Task: estimate the DFT (r2SCAN) result for ZnIn2Se3S (space group P1).
Answer: refractive index for light polarized at θ = 56° from z and φ = −137° from x 2.536, refractive index for light polarized at θ = 35° from z and φ = 57° from x 2.568 and refractive index for light polarized at θ = 83° from z and φ = −43° from x 2.576

Q: What does DFT (r2SCAN) give for ordered Mg0.5Hg0.5S (space group R3m)?
A: The refractive index for light polarized perpendicular to the c axis is 2.448 and the refractive index nc (E ∥ c) is 2.340.

Q: What does DFT (r2SCAN) give for NaMg4V3O12 (space group I-42d)?
A: The refractive index for light polarized perpendicular to the c axis is 1.883 and the refractive index nc (E ∥ c) is 1.811.

Task: estimate the r2SCAN and r2SCAN+rVV10 result for AgCdAlTe3 (space group Cm).
Answer: refractive index for polarisation parallel to the b-axis 2.757, refractive index for light polarized at θ = 65° from z and φ = 0° from x 2.775 and refractive index nc (E ∥ c) 2.794

Task: estimate the DFT (r2SCAN) result for MgSc2SnO6 (space group R3).
Answer: refractive index for light polarized perpendicular to the c axis 2.014 and refractive index nc (E ∥ c) 1.961

Task: estimate the DFT (r2SCAN) result for AlSbO4 (space group I41md).
Answer: refractive index for light polarized perpendicular to the c axis 1.895 and refractive index nc (E ∥ c) 1.953

Task: estimate the DFT (r2SCAN) result for Ba4BiPO (space group I4mm).
Answer: refractive index for light polarized perpendicular to the c axis 2.862 and refractive index nc (E ∥ c) 2.774

Q: What does DFT (r2SCAN) give for ordered Mg0.5Cd0.5Te (space group Pm)?
A: The refractive index for light polarized at θ = 80° from z and φ = 0° from x is 2.360, the refractive index for light polarized at θ = 10° from z and φ = 180° from x is 2.433 and the refractive index for polarisation parallel to the b-axis is 2.506.

Q: What does DFT (r2SCAN) give for BeCdSi2P4 (space group I-4)?
A: The refractive index for light polarized perpendicular to the c axis is 3.051 and the refractive index nc (E ∥ c) is 3.086.

Q: What does r2SCAN and r2SCAN+rVV10 give for AgInGeSe4 (space group I-4)?
A: The refractive index for light polarized perpendicular to the c axis is 2.808 and the refractive index nc (E ∥ c) is 2.804.

Q: What does DFT (r2SCAN) give for AgBO2 (space group I-42d)?
A: The refractive index for light polarized perpendicular to the c axis is 2.077 and the refractive index nc (E ∥ c) is 2.075.

Task: estimate the DFT (r2SCAN) result for Y3Si6N11 (space group P4bm).
Answer: refractive index for light polarized perpendicular to the c axis 2.213 and refractive index nc (E ∥ c) 2.166

Task: estimate the DFT (r2SCAN) result for CdSiN2 (space group I-42d).
Answer: refractive index for light polarized perpendicular to the c axis 2.334 and refractive index nc (E ∥ c) 2.270

Task: estimate the DFT (r2SCAN) result for Bi3AlS6 (space group Cmc2_1).
Answer: refractive index na (E ∥ a) 3.307, refractive index for polarisation parallel to the b-axis 3.219 and refractive index nc (E ∥ c) 3.232

Task: estimate the DFT (r2SCAN) result for ScGaO3 (space group P6_3cm).
Answer: refractive index for light polarized perpendicular to the c axis 2.046 and refractive index nc (E ∥ c) 2.031

Q: What does DFT (r2SCAN) give for In2S3 (diindium trisulfide) (space group Cmc2_1)?
A: The refractive index na (E ∥ a) is 2.550, the refractive index for polarisation parallel to the b-axis is 2.318 and the refractive index nc (E ∥ c) is 2.615.
Experimentally, In2S3 (γ, P-3m1) has a refractive index of 3.06 (300 K, As-doped).

Q: What does DFT (r2SCAN) give for MgCdSi2P4 (space group I-4)?
A: The refractive index for light polarized perpendicular to the c axis is 2.945 and the refractive index nc (E ∥ c) is 2.933.

Q: What does r2SCAN and r2SCAN+rVV10 give for α-platinic oxide (space group P6_3mc)?
A: The refractive index for light polarized perpendicular to the c axis is 3.100 and the refractive index nc (E ∥ c) is 1.892.

Task: estimate the DFT (r2SCAN) result for TiNb2O7 (space group Cm).
Answer: refractive index for light polarized at θ = 35° from z and φ = 180° from x 2.227, refractive index for light polarized at θ = 55° from z and φ = 0° from x 2.236 and refractive index for polarisation parallel to the b-axis 2.338
As measured, TiNb2O7 (alloy, C2/m) has a refractive index of 2.37 (at 589 nm, spectroscopic ellipsometry).

Q: What does DFT (r2SCAN) give for MgHg2S3 (space group Imm2)?
A: The refractive index na (E ∥ a) is 2.609, the refractive index for polarisation parallel to the b-axis is 2.535 and the refractive index nc (E ∥ c) is 2.520.

Task: estimate the DFT (r2SCAN) result for BaAu2GeSe3S (space group P1).
Answer: refractive index for light polarized at θ = 34° from z and φ = −90° from x 2.497, refractive index for light polarized at θ = 57° from z and φ = 99° from x 2.640 and refractive index for light polarized at θ = 86° from z and φ = 6° from x 2.837

Task: estimate the DFT (r2SCAN) result for Ga3AlN4 (space group Cm).
Answer: refractive index nc (E ∥ c) 2.239, refractive index for polarisation parallel to the b-axis 2.241 and refractive index for light polarized at θ = 61° from z and φ = 0° from x 2.274

Task: estimate the r2SCAN and r2SCAN+rVV10 result for In3ZrF7 (space group P1).
Answer: refractive index for light polarized at θ = 54° from z and φ = 85° from x 1.913, refractive index for light polarized at θ = 49° from z and φ = −43° from x 2.037 and refractive index for light polarized at θ = 61° from z and φ = −161° from x 2.105

Task: estimate the DFT (r2SCAN) result for Y2Cu2O2SeS (space group P4mm).
Answer: refractive index for light polarized perpendicular to the c axis 2.665 and refractive index nc (E ∥ c) 2.448